Simulation summary

We ran DFT (r2SCAN) on rhombohedral La4SiO2 (R-3m) (remark: the magnetic order is undecided) and found that its largest atomic magnetic moment is 0.10 Bohr magnetons, its magnetization is 0.07 T and its absolute DOS spin polarization at E_F is 2 %.
When tetragonal AlPt2O6 (P4_2/mnm) is calculated with DFT (r2SCAN) (remark: the magnetic order is undecided), the largest atomic magnetic moment is 0.12 Bohr magnetons, the magnetization is 0.09 T, the absolute DOS spin polarization at E_F is 5 % and the energy of the lowest non-ferromagnetic order relative to the ferromagnetic state is 3 meV per magnetic atom.
We ran DFT (r2SCAN) on CuNi4Se8 (F-43m) and found that its largest atomic magnetic moment is 0.06 Bohr magnetons and its magnetization is 0.01 T.
We ran HSEsol on Mg4Mo2O9 (C2/c) (remark: the magnetic order is undecided) and found that its largest atomic magnetic moment is 0.45 Bohr magnetons, its magnetization is 0.15 T and its energy of the lowest non-ferromagnetic order relative to the ferromagnetic state is 0.0 meV per magnetic atom.
We ran r2SCAN+U on monoclinic CrScSbO6 (Cc) and found that its largest atomic magnetic moment is 1.73 Bohr magnetons, its magnetization is 0.23 T and its energy of the lowest non-ferromagnetic order relative to the ferromagnetic state is 3 meV per magnetic atom.
We ran DFT (r2SCAN) on rutile-type rhodium dioxide (remark: the magnetic order is undecided) and found that its largest atomic magnetic moment is 0.33 Bohr magnetons, its magnetization is 0.27 T, its absolute DOS spin polarization at E_F is 22 % and its energy of the lowest non-ferromagnetic order relative to the ferromagnetic state is 1 meV per magnetic atom.
We ran r2SCAN+U on monoclinic V4Ni2O9 (Cc) (remark: the magnetic order is undecided) and found that its largest atomic magnetic moment is 1.65 Bohr magnetons, its magnetization is 0.16 T and its energy of the lowest non-ferromagnetic order relative to the ferromagnetic state is -22 meV per magnetic atom.
We ran DFT (r2SCAN) on L10 CuNi (P4/mmm) and found that its largest atomic magnetic moment is 0.37 Bohr magnetons, its magnetization is 0.19 T, its absolute DOS spin polarization at E_F is 57 % and its energy of the lowest non-ferromagnetic order relative to the ferromagnetic state is 7 meV per magnetic atom.
When monoclinic MoO5P (Cc) is calculated with r2SCAN+U, the largest atomic magnetic moment is 0.43 Bohr magnetons, the magnetization is 0.00 T and the energy of the lowest non-ferromagnetic order relative to the ferromagnetic state is -6 meV per magnetic atom.
When orthorhombic Mn2Sc (Cmcm) is calculated with DFT (r2SCAN), the largest atomic magnetic moment is 3.37 Bohr magnetons, the magnetization is 0.01 T and the absolute DOS spin polarization at E_F is 25 %.
When Y2Co2Zn (Immm) is calculated with DFT (PBEsol) (remark: the magnetic order is undecided), the largest atomic magnetic moment is 0.30 Bohr magnetons, the magnetization is 0.00 T, the absolute DOS spin polarization at E_F is 0.00 % and the energy of the lowest non-ferromagnetic order relative to the ferromagnetic state is -2 meV per magnetic atom.
We ran DFT (r2SCAN) on Sc4Mg3Fe (P4/mmm) (remark: the magnetic order is undecided) and found that its largest atomic magnetic moment is 2.25 Bohr magnetons, its magnetization is 0.05 T, its absolute DOS spin polarization at E_F is 9 % and its energy of the lowest non-ferromagnetic order relative to the ferromagnetic state is 0.0 meV per magnetic atom.
When trigonal gadolinium titanium tantalate (GdTiTaO6) (P312) is calculated with r2SCAN+U (remark: the magnetic order is undecided), the largest atomic magnetic moment is 6.88 Bohr magnetons, the magnetization is 0.71 T and the energy of the lowest non-ferromagnetic order relative to the ferromagnetic state is 0.0 meV per magnetic atom.
When Sc2FeSi2 (C2/m) is calculated with DFT (r2SCAN), the largest atomic magnetic moment is 1.90 Bohr magnetons, the magnetization is 0.00 T, the absolute DOS spin polarization at E_F is 0.00 % and the energy of the lowest non-ferromagnetic order relative to the ferromagnetic state is -69 meV per magnetic atom.
We ran r2SCAN+U on triclinic CrNbP4O14 (P1) (remark: the magnetic order is undecided) and found that its largest atomic magnetic moment is 2.43 Bohr magnetons, its magnetization is 0.13 T and its energy of the lowest non-ferromagnetic order relative to the ferromagnetic state is 0.0 meV per magnetic atom.
When La2NiO4 (P42/ncm) is calculated with r2SCAN+U, the largest atomic magnetic moment is 1.61 Bohr magnetons, the magnetization is 0.00 T and the energy of the lowest non-ferromagnetic order relative to the ferromagnetic state is -119 meV per magnetic atom. When it is measured, the ordered moment is 1.7 μB (for Ni, roughly).
We ran r2SCANh on triclinic Fe2Bi5O12 (P1) and found that its largest atomic magnetic moment is 3.90 Bohr magnetons, its magnetization is 0.04 T and its energy of the lowest non-ferromagnetic order relative to the ferromagnetic state is -8 meV per magnetic atom.
When VCoSb (F-43m) is calculated with DFT (r2SCAN), the largest atomic magnetic moment is 1.56 Bohr magnetons, the magnetization is 0.24 T and the absolute DOS spin polarization at E_F is 100 %. Experimentally, it has a saturation moment per atom of 0.06 μB (C1_b half-Heusler).
We ran DFT (r2SCAN) on MnGa2S4 (I-4) and found that its largest atomic magnetic moment is 4.20 Bohr magnetons, its magnetization is 0.00 T and its energy of the lowest non-ferromagnetic order relative to the ferromagnetic state is -7 meV per magnetic atom.
We ran DFT (r2SCAN) on trigonal AuPtBa6 (P-31c) and found that its largest atomic magnetic moment is 0.02 Bohr magnetons, its magnetization is 0.01 T and its absolute DOS spin polarization at E_F is 2 %.
We ran r2SCAN+U on CuMg(SO4)2 (P21/c) and found that its largest atomic magnetic moment is 0.75 Bohr magnetons, its magnetization is 0.00 T and its energy of the lowest non-ferromagnetic order relative to the ferromagnetic state is -7 meV per magnetic atom.
When Tb2FeCo2 (Cmce) is calculated with DFT (r2SCAN) (remark: 4f moments left out), the largest atomic magnetic moment is 2.53 Bohr magnetons, the magnetization is 0.00 T, the absolute DOS spin polarization at E_F is 0.00 % and the energy of the lowest non-ferromagnetic order relative to the ferromagnetic state is -31 meV per magnetic atom.
When hexagonal FeRe3 (P6_3/mmc) is calculated with DFT (r2SCAN) (remark: the magnetic order is undecided), the largest atomic magnetic moment is 2.27 Bohr magnetons, the magnetization is 0.37 T and the absolute DOS spin polarization at E_F is 59 %.
We ran DFT (r2SCAN) on Bi3FeO7 (C2221) and found that its largest atomic magnetic moment is 2.26 Bohr magnetons, its magnetization is 0.00 T and its energy of the lowest non-ferromagnetic order relative to the ferromagnetic state is -15 meV per magnetic atom.
We ran r2SCAN+U on triclinic V2Cu2CaO8 (P-1) and found that its largest atomic magnetic moment is 0.71 Bohr magnetons, its magnetization is 0.00 T and its energy of the lowest non-ferromagnetic order relative to the ferromagnetic state is -7 meV per magnetic atom.
When rhombohedral Mn3Cu3Te8 (R-3m) is calculated with DFT (r2SCAN), the largest atomic magnetic moment is 3.84 Bohr magnetons, the magnetization is 0.33 T, the absolute DOS spin polarization at E_F is 21 % and the energy of the lowest non-ferromagnetic order relative to the ferromagnetic state is 34 meV per magnetic atom.
When TaVC2 (R-3m) is calculated with DFT (r2SCAN), the largest atomic magnetic moment is 0.57 Bohr magnetons, the magnetization is 0.00 T, the absolute DOS spin polarization at E_F is 0.00 % and the energy of the lowest non-ferromagnetic order relative to the ferromagnetic state is -11 meV per magnetic atom.
When Sc4C2S (Cmcm) is calculated with DFT (r2SCAN), the largest atomic magnetic moment is 0.13 Bohr magnetons, the magnetization is 0.00 T, the absolute DOS spin polarization at E_F is 0.00 % and the energy of the lowest non-ferromagnetic order relative to the ferromagnetic state is -24 meV per magnetic atom.
When tetragonal MnMo5 (P4/mmm) is calculated with DFT (r2SCAN), the largest atomic magnetic moment is 3.12 Bohr magnetons, the magnetization is 0.25 T, the absolute DOS spin polarization at E_F is 18 % and the energy of the lowest non-ferromagnetic order relative to the ferromagnetic state is 54 meV per magnetic atom.
When Er5Ir2O12 (C2/m) is calculated with DFT (r2SCAN) (remark: 4f moments left out; the magnetic order is undecided), the largest atomic magnetic moment is 0.65 Bohr magnetons, the magnetization is 0.14 T, the absolute DOS spin polarization at E_F is 100 % and the energy of the lowest non-ferromagnetic order relative to the ferromagnetic state is 1 meV per magnetic atom.
When tetragonal Zr4HfScGe4 (P4/m) is calculated with DFT (r2SCAN), the largest atomic magnetic moment is 0.18 Bohr magnetons, the magnetization is 0.05 T and the absolute DOS spin polarization at E_F is 12 %.
We ran r2SCAN+U on orthorhombic MnCaNaO4 (Pnma) and found that its largest atomic magnetic moment is 1.55 Bohr magnetons, its magnetization is 0.00 T and its energy of the lowest non-ferromagnetic order relative to the ferromagnetic state is -2 meV per magnetic atom.